Simulation summary

| Formula | Space group | System | Theory | Result | measured |
|---|---|---|---|---|---|
| BiBr8Nb | C2/m | biaxial ε∥ = +1.5%, (001) plane | PBE+D3(BJ) | lattice constant a 12.26 Å; lattice constant b 8.160 Å; lattice constant c 8.864 Å; density 4.768 g/cm³; mean distance to the nearest neighbour 2.603 Å; shortest distance from Bi to its first shell of neighbours 2.752 Å | - |
| NiCu2Zn | P4/mmm | - | DFT-PBE | lattice constant a 3.606 Å; lattice constant c 3.708 Å; density 8.649 g/cm³; mean distance to the nearest neighbour 2.550 Å; shortest distance from Cu to its first shell of neighbours 2.550 Å; longest distance from Cu to its first shell of neighbours 2.586 Å | a = 3.635, c = 3.635 Å (diffraction) |
| FeB-type TiSi | Pnma | - | DFT-PBE | lattice constant a 6.531 Å; lattice constant b 3.648 Å; lattice constant c 5.007 Å; density 4.229 g/cm³; mean distance to the nearest neighbour 2.487 Å; shortest distance from Ti to its first shell of neighbours 2.567 Å | a = 6.55, b = 3.64, c = 4.99 Å (published cell of synthetic TiSi, on the paper's own axes), density 4.21 g/cm³ (X-ray) |
| ordered Ge0.5Si0.5O2 | Pc | biaxial ε∥ = +1.5%, (001) plane | DFT (LDA) | lattice constant a 5.050 Å; lattice constant b 5.109 Å; lattice constant c 8.554 Å; density 3.067 g/cm³; mean distance to the nearest neighbour 1.640 Å; shortest distance from Si to its first shell of neighbours 1.621 Å | - |
| ordered Cd0.75Zn0.25S | Pm | biaxial ε∥ = -0.5%, (001) plane | DFT-PBEsol | lattice constant a 6.975 Å; lattice constant b 4.002 Å; lattice constant c 13.47 Å; density 4.756 g/cm³; mean distance to the nearest neighbour 2.430 Å; shortest distance from Cd to its first shell of neighbours 2.489 Å | - |
| Ge3Si3C | Cm | -2% uniaxial strain along [001] | DFT-PBEsol | lattice constant a 12.37 Å; lattice constant b 3.703 Å; lattice constant c 10.95 Å; density 4.174 g/cm³; mean distance to the nearest neighbour 2.133 Å; shortest distance from Si to its first shell of neighbours 1.915 Å | - |
| pyrite-type RuS2 | Pa-3 | - | DFT-PBE | lattice constant a 5.646 Å; density 6.098 g/cm³; mean distance to the nearest neighbour 2.262 Å; shortest distance from Ru to its first shell of neighbours 2.364 Å; longest distance from Ru to its first shell of neighbours 2.364 Å | a = 5.58 Å (pyrite), density 6.14 g/cm³ (C2 type) |
| Si8TaW3 | I4/mmm | +2% uniaxial strain parallel to [001] | DFT-PBE | lattice constant a 4.566 Å; lattice constant c 16.22 Å; density 9.399 g/cm³; mean distance to the nearest neighbour 2.650 Å; shortest distance from Ta to its first shell of neighbours 2.656 Å; longest distance from Ta to its first shell of neighbours 2.716 Å | - |
| Pt2Mo-type VNi2 | Immm | - | DFT-PBE | lattice constant a 2.536 Å; lattice constant b 3.562 Å; lattice constant c 7.613 Å; density 8.128 g/cm³; mean distance to the nearest neighbour 2.523 Å; shortest distance from Ni to its first shell of neighbours 2.520 Å | a = 2.559, b = 3.549, c = 7.641 Å (diffraction, on the paper's own axes) |
| AlAsBN | R3m | under 0.5 GPa pressure | r²SCAN+rVV10 | lattice constant a 2.981 Å; lattice constant c 39.49 Å; density 4.154 g/cm³; mean distance to the nearest neighbour 1.882 Å; shortest distance from Al to its first shell of neighbours 1.828 Å; longest distance from Al to its first shell of neighbours 1.925 Å | - |
| L1₁-ordered CuPt | - | biaxial ε∥ = -1%, (0001) plane | DFT (r2SCAN) | lattice constant a 2.697 Å; lattice constant c 12.86 Å; density 15.91 g/cm³; mean distance to the nearest neighbour 2.649 Å; shortest distance from Cu to its first shell of neighbours 2.649 Å; longest distance from Cu to its first shell of neighbours 2.697 Å | unstrained CuPt (L1_1 (rhombohedral, ordered), R-3m): a = 2.7, c = 12.9 Å; unstrained CuPt (rhombohedral mineral, R-3m): density 15.63 g/cm³ (calculated from X-ray cell) |
| wurtzite InSb | P6_3mc | biaxial ε∥ = +1%, (11-20) plane | DFT-PBE | lattice constant a 4.708 Å; lattice constant c 7.779 Å; density 5.306 g/cm³; mean distance to the nearest neighbour 2.879 Å; shortest distance from Sb to its first shell of neighbours 2.879 Å; longest distance from Sb to its first shell of neighbours 2.901 Å | InSb (P63mc): a = 4.571, c = 7.522 Å (nanostructure, X-ray diffraction); unstrained InSb (zincblende, F-43m): density 5.7751 g/cm³ (300 K) |
| IrRu5 | P-6m2 | +2.4% uniaxial strain parallel to [1-100] | DFT-PBEsol | lattice constant a 2.741 Å; lattice constant c 12.72 Å; density 14.20 g/cm³; mean distance to the nearest neighbour 2.622 Å; shortest distance from Ru to its first shell of neighbours 2.608 Å; longest distance from Ru to its first shell of neighbours 2.741 Å | - |
| CrDy2Ge2 | C2/m | - | DFT-PBE | lattice constant a 11.02 Å; lattice constant b 4.238 Å; lattice constant c 10.22 Å; β of the conventional cell 118.1 ° | - |
| delta-NW | P-6m2 | - | DFT-PBEsol | lattice constant a 2.843 Å; lattice constant c 2.878 Å; density 16.30 g/cm³; mean distance to the nearest neighbour 2.183 Å | a = 2.893, c = 2.826 Å (delta, hexagonal), density 15940 kg/m³, or 15.94 g/cm³ (hexagonal) |
| Al2As3Cr6GaMg | P-6m2 | biaxial ε∥ = +0.5%, (0001) plane | DFT-PBE | lattice constant a 5.027 Å; lattice constant c 8.463 Å; density 6.138 g/cm³; mean distance to the nearest neighbour 2.559 Å; shortest distance from Mg to its first shell of neighbours 2.825 Å; longest distance from Mg to its first shell of neighbours 3.267 Å | - |